crystal, symmetry, case, method, remark, result, lab value
LiAgH2O2, Pm, -, revPBE, -, calculated minimum direct band gap 1.586 eV, -
tetragonal HfZrO4, P-4m2, "under uniaxial strain of +3% in the [001] direction, other dimensions fixed", WC, -, calculated minimum direct band gap 4.329 eV, -
orthorhombic Ca3Mn2O7, Cmc21, under uniaxial strain of +1.5% in the [001] direction, PET-OMat-S (machine-learned potential), -, cell volume per atom 11.7 Å^3/atom, "unstrained Ca3Mn2O7 (Cmc21): volume 11.10 Å³/atom (298 K, diffraction)"
orthorhombic Ti2SiGeO8, Imm2, with the lattice vectors of Sn2SiGeO8, GGA-PBEsol, -, reciprocal of the direction-averaged inverse hole effective mass 1.781 m_e, -
ZnF2, Pbcn, -, PBE0@PBE, -, calculated minimum direct band gap 6.880 eV, ZnF2 (P42/mnm): band gap 7.0 eV
orthorhombic KMnTiF7, Cmcm, -, r²SCAN, -, magnetization M 0.50 μB/atom, -
CoNiAl2, Pmn21, -, PW91, -, cell volume per atom 12.2 Å^3/atom, -
tetragonal ThSbTe, P4/nmm, biaxially strained by -2% in the (100) plane, SevenNet-0 (machine-learned potential), -, "E_strain 4.805 meV/atom; average in-plane normal stress (+ tensile, − compressive) -1.324 GPa", -
tetragonal Fe5Co2PdNi2, P4/mmm, under uniaxial strain of -0.75% in the [001] direction, GGA-PBE, doubtful, E_strain 0.174 meV/atom, -
orthorhombic TaNbN2, Imm2, -, r²SCAN, -, a-axis lattice constant 2.946 angstrom; unit-cell edge length b 5.766 angstrom; unit-cell parameter c 5.103 angstrom; D_calc 11.56 g/cm3; average nearest-neighbor distance 2.227 angstrom, -
tetragonal Cd4MgSe5, I-4m2, -, PBEsol+D3(BJ), -, cell volume per atom 27.5 Å^3/atom, -
trigonal MgZnO2, P3m1, -, GGA-PBE, -, calculated minimum direct band gap 1.559 eV, "MgZnO2 (alloy, P63mc): band gap 4.5 eV (film)"